wolframite-type ScTaO4(110) surface, 7.3 Å film by DFT-HSE06 → surface energy 1.4 J/m2
In2AlP3 (Cmc21), (010) surface, 10.5 Å film by r²SCAN+SOC (remark: doubtful: it includes the strain energy of another functional's geometry) → surface energy 0.7 J/m2
Cs2H2SSe (P1), neutral H vacancy (next to 1 S), 36-atom cell by DFT-r2SCAN → computed widest gap near the Fermi level 2.703 eV, computed gap between filled and empty levels 0.642 eV
Y5Si3 (P63/mcm, hexagonal), Pb substitutional on Y (8-fold site), 1 in 30 by DFT-r2SCAN → density of states within about 0.4 eV of the Fermi level 0.567 states/eV per atom
IrPS3Se (C2/m, monoclinic), atomically thin sheet, 1 layer by DFT (LDA) → electron affinity 4.4 eV
ZrTi2TaGe2 (P4mm), Hf substituting for Ti, 1 in 8 by r²SCAN+rVV10 → density of states within about 0.4 eV of the Fermi level 0.645 states/eV per atom
Pd3S4 (Fd-3m, cubic) by DFT-r2SCAN → density of states within about 0.4 eV of the Fermi level 0.417 states/eV per atom
HfTiP (P31m, trigonal) by DFT-HSE06 → density of states within about 0.4 eV of the Fermi level 0.636 states/eV per atom
La3Pt2In3 (P-62m, hexagonal) by AM05 (remark: doubtful: it includes the strain energy of another functional's geometry) → formation energy -0.8 eV/atom
Cs2SeF2Cl4 (I4/mmm, tetragonal), neutral missing Se atom, 36-atom cell, from the pure elements by MACE-MPA-0 (machine-learned potential) → formation energy 6.3 eV
WMo2O8 (P-3m1, trigonal), atomically thin sheet, 2 layers by DFT (LDA) → density of states within about 0.2 eV of the Fermi level 0.246 states/eV per atom
Zn2Ti3O8 (C2/m, monoclinic) by DFT-r2SCAN → computed widest gap near the Fermi level 2.718 eV, computed gap between filled and empty levels 2.718 eV
CaAgF4 (I41/a, tetragonal) by DFT-r2SCAN → formation energy -2.7 eV/atom
ordered Ga0.375Al0.625As (Cm, monoclinic), Pb substitutional on Al (site 3 of 4), 1 in 20 by DFT-HSE06 → computed widest gap near the Fermi level 1.430 eV, computed gap between filled and empty levels 0.000 eV
VPd5Cu4(101) surface (P4/mmm, tetragonal), 11.8 Å film by EV93 → density of states within about 0.2 eV of the Fermi level 0.619 states/eV per atom, spin polarisation near the Fermi level 12.57 %, largest spin moment on one atom 1.555 μB
PtIn5(100) surface (I4/mcm, tetragonal), 10.5 Å film by DFT-r2SCAN → mean distance to the nearest neighbour 2.826 Å, distance between the film's outermost nuclei 9.329 Å, shortest distance between two atoms 2.747 Å
MgIrZn, (110) film, about 9 Å thick, with Al for the outermost Mg by DFT-PBEsol → mean distance to the nearest neighbour 2.566 Å, height between the outermost atoms 6.884 Å, distance from a replaced site to the nearest atom of the rest of the film 2.557 Å
Ga4NAs2Sb (I-42m, tetragonal) by DFT-r2SCAN → lattice constant a 5.519 Å, lattice constant c 10.72 Å, density 5.740 g/cm³, mean distance to the nearest neighbour 2.195 Å, shortest distance between two atoms 2.002 Å
V3Al (Pm-3n, cubic) by LDA (VWN) → density of states within about 0.4 eV of the Fermi level 1.527 states/eV per atom
Mg3Gd2Ni2(110) surface (Cmmm, orthorhombic), 11.4 Å film by DFT-HSE06 (remark: doubtful: it includes the strain energy of another functional's geometry) → surface energy 1.0 J/m2
Mn2FeAl (F-43m), neutral Mn-on-Fe antisite, 32-atom cell by r²SCAN+rVV10 → density of states within about 0.4 eV of the Fermi level 0.824 states/eV per atom, spin polarisation near the Fermi level -49.42 %
Fe2Ir2Rh2Pt3 (Cm, monoclinic) by TM (remark: not the ground state) → density of states within about 0.4 eV of the Fermi level 1.096 states/eV per atom, spin polarisation near the Fermi level 3.68 %, largest spin moment on one atom 2.933 μB
Ba3Lu4O9 (R32, rhombohedral) by DFT-r2SCAN → volume 16 Å³/atom [experiment: Ba3Lu4O9 (R3): volume 16.24 Å³/atom (diffraction)]
BaIn2Ir4Sn4 (I-42m), Pb substituting for Sn, 1 in 12 by PET-OMat-S (machine-learned potential) → substitution energy 0.8 eV